With GGA-PBEsol, we obtain for K₂CdSnS₄ (#121) (at 6 gigapascals) an average volume per atom of 21 Å³/atom.

Calculations on L21 GdPd₂In (+2% (001) biaxial strain) with BEEF-vdW yield an average volume per atom of 21 Å³/atom. In experiments on unstrained GdPd2In (Fm-3m), the volume is 19.27 Å³/atom (diffraction).

Calculations on Pb5CdS6 (C2/m) with GGA-PBEsol yield a Debye temperature derived from elastic moduli of 221.3 K.

With HSE, we obtain for Al₆P₂AsSb₃ (#156) an effective mass of electrons of 0.37 m_e.

With GGA-PBEsol, we obtain for YbMn₂Sb₂ (#164) (remark: doubtful) a unit-cell parameter c of 7.119 Å. When YbMn2Sb2 (P-3m1) is measured, a = 4.522, c = 7.439 Å (diffraction).

Calculations on Sn₃Si₅ (#215) with vdW-DF-cx yield an effective mass of electrons of 0.17 m_e.

Calculations on Sr3Ca5As4 (C2) with rev-vdW-DF2 yield an average volume per atom of 30 Å³/atom.

With GGA-PBEsol, we obtain for Li₃MoO₃F₃ (#146) (remark: without LO-TO splitting) a top zone-centre optical mode of 917 cm^-1.

Calculations on Al₂In₂AsSb₃ (#5) with CAM-B3LYP+SOC yield an energy relative to the composition-weighted average of In₄AsSb₃ and Al₄AsSb₃ in their I4̄2m forms of 2.706 meV/atom.

With r²SCAN+rVV10, we obtain for PtNiCuAl3 (P4mm) an electronic density of states near the Fermi level (within about 0.2 eV) of 0.295 states/eV per atom.

With GGA-PBEsol, we obtain for magnesium boron nitride (#194) (+1.6% (101̄0) biaxial strain) (remark: without LO-TO splitting) a top zone-centre optical mode of 1796 cm^-1.

With optB86b-vdW, we obtain for MgY3N (Pm-3m) (-3% biaxial strain in the (001) plane) (remark: doubtful: the average over energy may be far from the value at the Fermi level itself, and can even change the other way) an electronic density of states near the Fermi level (within about 0.2 eV) of 0.985 states/eV per atom.

With SG4, we obtain for Ge₃Si₂C (#156) an average volume per atom of 18 Å³/atom.

With SG4, we obtain for TiMo5Sb2 (P-4m2) a formation energy per atom of -0.2 eV/atom.

With optB88-vdW, we obtain for VTaSi (#129) a calculated bandgap energy of 0.0 eV.

With GGA-PBEsol, we obtain for Ta₅Nb₂ (#166) a softest optical mode frequency at q = 0 (negative if unstable) of 79.35 cm^-1, a phonon-induced electrical resistivity parallel to the basal plane at 300 K of 16.33 μΩ-cm, a phonon-induced electrical resistivity in the c direction at 300 K of 17.24 μΩ-cm, an electron-phonon coupling strength λ of 1.006 and an electron mean free path (EMFP) at 300 K of 3.151 nm.